Task: estimate the G0W0 with spin-orbit coupling result for chalcopyrite LiAlTe2.
Answer: computed band gap E_g 3.57 eV

Task: estimate the DFT (r2SCAN) result for Pt3Si [C2/m].
Answer: imaginary part of the interband dielectric function averaged over 800–2500 nm 38.6, volume-normalized absorption cross-section of a small spherical particle in water, averaged over λ = 700–1350 nm 4.0 μm² per μm³ and volume-normalized absorption cross-section of a small spherical particle in water, averaged over λ = 400–700 nm 12.6 μm² per μm³

Q: What does r²SCAN+rVV10 give for Cd5Ga2Se8 [I-4m2, No. 119]?
A: The total magnetic moment per atom is 0.00 μ_B/atom.

Q: What does DFT (r2SCAN) give for PrZn2P2 [P-3m1, No. 164]?
A: The r2SCAN Fermi-surface spread of the superconducting gap Δ_k, including any spin-orbit correction is 43 %, the clean-limit London penetration depth (r2SCAN, with any spin-orbit correction) is 56 nm, the r2SCAN superconducting coherence length in the clean limit, including any spin-orbit correction is 630 nm, the λ_ep⟨(ħω)²⟩ in r²SCAN, including any correction for spin–orbit coupling is 217 meV² and the logarithmic average phonon frequency ω_log is 15.7 meV.

Task: estimate the hybrid DFT (HSE06) result for Sr3Hf2O7 [Cmcm, No. 63].
Answer: computed E_g^dir 5.60 eV

Task: estimate the DFT (r2SCAN) result for La2Sn2O7(0 0 1) surface [P-1, No. 2].
Answer: surface energy γ 0.95 J m⁻²

Task: estimate the DFT (r2SCAN) result for HgGa4Sb4Te(11-20) surface [R3m, No. 160].
Answer: ionization energy 4.84 eV

Task: estimate the DFT (r2SCAN) result for HfCuGeAs [P4/nmm, No. 129].
Answer: incompressibility 130 GPa

Q: What does DD-r²SCANH with spin-orbit coupling give for Ag2CdSiS4 [Pc]?
A: The computed band gap E_g is 3.02 eV.
In the lab, Ag2CdSiS4 (Pmn21) shows a band gap of 2.56 eV (powder, diffuse reflectance).

Q: What does DFT (r2SCAN) give for Pd13Ge2 [P-1]?
A: The density is 11.33 g/cm^3, the signed distance to the hull of all other phases (positive above) is 32 meV atom⁻¹, the crystal binding energy relative to isolated atoms is 4.29 eV atom⁻¹ and the DOS(E_F) is 0.65 per eV per atom.

Q: What does DFT (PBEsol) give for La2Te(1 1 0) surface [I4/mmm, No. 139]?
A: The surface energy γ is 0.84 J m⁻².

Task: estimate the Boltzmann equation in r²SCAN, with La's mass set to 88.9 result for pyrochlore La2Hf2O7 [Fd-3m] (temperature: 300, mass of: La, mass: 88.9).
Answer: wave-like tunneling fraction of the lattice thermal conductivity at room temperature from the Boltzmann transport equation in r2SCAN with the mass of one element altered 17.48 %, four-phonon scattering fraction for heat-carrying modes at room temperature from the Boltzmann transport equation with r2SCAN and an altered atomic mass for one element 7.5 %, phonon mean free path at 50% cumulative lattice thermal conductivity at room temperature (BTE, r2SCAN, one element's mass changed) 40.1 nm, κ_ph,a (300 K, r2SCAN BTE, modified mass for one atomic species) 3.55 W m⁻¹ K⁻¹, b-axis lattice thermal conductivity at room temperature (BTE, r2SCAN) with the atomic mass of one element changed 3.55 W m⁻¹ K⁻¹ and κ_L along c at room temperature (r2SCAN BTE, mass of one atomic species changed) 3.55 W m⁻¹ K⁻¹